DFT results

formula; symmetry; functional; result; lab value
Li4HgS3; C2/m; HSEsol; "calculated least direct gap 4.02 eV; density 3.48 g/cm³; energy above competing phases 32 meV/atom"; -
CuFeO(AsO4); Pnma; HSE06; "calculated least direct gap 3.70 eV; calculated band gap with spin-orbit coupling 3.68 eV"; -
Sr2CrTiO6; Cmmm; r²SCAN+U; calculated least direct gap 0.61 eV; -
NaBi2InSe4; R-3m; r²SCAN+rVV10; calculated least direct gap 0.40 eV; -
Cd2CoO4; Fddd; HSE06; "calculated least direct gap 2.56 eV; density 6.13 g/cm³; energy above competing phases 162 meV/atom"; -
AgMnFeO4; P2/c; r²SCANh; "calculated least direct gap 2.28 eV; density 5.14 g/cm³; energy above competing phases 47 meV/atom"; -
LaVF7; P-1; r²SCAN+U+rVV10; calculated least direct gap 1.46 eV; -
Te2S; Pmc2_1; r²SCAN+rVV10; calculated least direct gap 1.37 eV; -
La3Mg4Sb5O21; C2; HSE06; calculated least direct gap 3.24 eV; -
PdInF5; P2_1; r2SCAN; calculated least direct gap 1.50 eV; -
Fe4O5; Cmcm; r²SCAN+U; calculated least direct gap 1.18 eV; -
LaAlZrO5; P4/nmm; r2SCAN; calculated least direct gap 2.58 eV; -
NiAl2GeO6; R3; HSE06; "calculated least direct gap 5.25 eV; density 5.22 g/cm³; energy above competing phases 54 meV/atom"; -
BiOS; P2_1/m; r²SCAN+rVV10; calculated least direct gap 0.57 eV; -
pyrochlore Bi2Zr2O7; -; r2SCAN; calculated least direct gap 3.31 eV; Bi2Zr2O7 (defect fluorite, Fm-3m): band gap = 2.27 eV (powder, UV-Vis-NIR diffuse reflectance)
In2MoO5; Cmcm; r²SCAN+U; calculated least direct gap 1.69 eV; -